First-principles data

tetragonal Li2VSiO5 [#129] was studied in r2SCAN+U, where its maximum on-site magnetic moment equals 0.71 Bohr magnetons, its saturation magnetization equals 0.00 T and its magnetic energy difference ΔE = E_other − E_FM (lowest-energy other order) equals -1 meV per magnetic atom. Experimentally, it has an ordered moment of 0.63 μB (for V, 1.44 K, neutron powder diffraction).